Compound  Symmetry  System  Functional  Remark  Result  lab value
monoclinic ordered GaAs₀.₁₂₅P₀.₃₇₅Sb₀.₅  C2  -  r²SCAN  -  mean atomic volume 25 Å3/atom  -
triclinic C₁₆H₂Br₂F₁₀N₄  P-1  6 GPa  evGW0@r²SCAN  -  theoretical VBM–CBM gap 3.7 eV  -
PdPt2Si4  R-3m  -  MACE-MPA-0 (machine-learned potential)  -  shear modulus (VRH average) 37.12 GPa; polycrystalline Young's modulus (Hill) 103.0 GPa; elastic constant C11 171.2 GPa; elastic constant C12 136.7 GPa; elastic constant C13 111.3 GPa; elastic constant C33 345.3 GPa  -
orthorhombic RuScW  Imma  in the unit cell of ScWFe  PBEsol+DMFT  -  maximum long-time d-shell magnetic moment in the paramagnetic phase 0.048 μB; largest instantaneous d-electron local moment 1.497 μB; quasiparticle mass enhancement factor m*/m_b 1.065  -
rhombohedral O₃PbSn  R-3  10 GPa  SCAN0  -  theoretical lowest direct band-gap energy E_dir 4.737 eV  O3PbSn (Fd-3m) at ambient pressure: band gap = 2.8 eV (powder, UV-vis diffuse reflectance)
TaMoIr2Co4  Cmmm  -  BEEF-vdW  -  density of states N(E) averaged over approximately E_F ± 0.2 eV 0.726 states/eV per atom; spin polarization near E_F 13.75 %; largest atomic spin magnetic moment 0.337 μB  -
trigonal GeO₆TaY  P312  -  SCAN+rVV10  -  mean atomic volume 12 Å3/atom  -
Ti2W2SSe7  P3m1  -  vdW-DF2  -  density of states N(E) averaged over approximately E_F ± 0.4 eV 0.309 states/eV per atom  -
trigonal AlCo₇NiTa₃  P3m1  -  PET-OMat-S (machine-learned potential)  -  lowest zone-centre optic mode frequency (negative when imaginary) 26.33 cm-1  -
Zr4AlIn  Cm  -  r²SCAN  -  ρ 6.528 g/cm3; average nearest-neighbor distance 2.887 angstrom; cell length a 11.99 angstrom; b lattice parameter 9.974 angstrom; length of lattice vector c 10.50 angstrom; conventional unit cell angle β 124.8 °  -
triclinic C₄H₆Cl₁₀Ge₄  P-1  -  r²SCAN+D3(BJ)  -  theoretical lowest direct band-gap energy E_dir 4.423 eV  -
TiPt7  I4/mmm  -0.5% biaxial strain in the (001) plane  r²SCAN  -  theoretical VBM–CBM gap 0.0 eV  -
monoclinic ordered AgAlS₀.₅Te₁.₅  Pc  P1 configuration, 42% heteroatomic pairs  PBEsol0  -  theoretical VBM–CBM gap 2.4 eV  -
orthorhombic Hf₃In₂Ir₂MgNi  Amm2  -  SevenNet-0 (machine-learned potential)  doubtful: it relaxed to a cell whose proportions differ from the given one's by over 8%  shear modulus (VRH average) 19.24 GPa; polycrystalline Young's modulus (Hill) 54.59 GPa; Voigt-Reuss-Hill Poisson ratio ν_VRH 0.419; polycrystalline longitudinal elastic wave velocity v_l 3.339 km s⁻¹; v_t (polycrystal) 1.248 km s⁻¹; Θ_D (elastic) 159.7 K  -
orthorhombic SSc₃  Cmcm  -  MACE-MPA-0 (machine-learned potential)  -  mean atomic volume 20 Å3/atom  -
tetragonal ordered Hf₀.₅Ti₂.₅Sn₂  P4/m  -  MACE-MPA-0 (machine-learned potential)  -  mean atomic volume 20 Å3/atom  -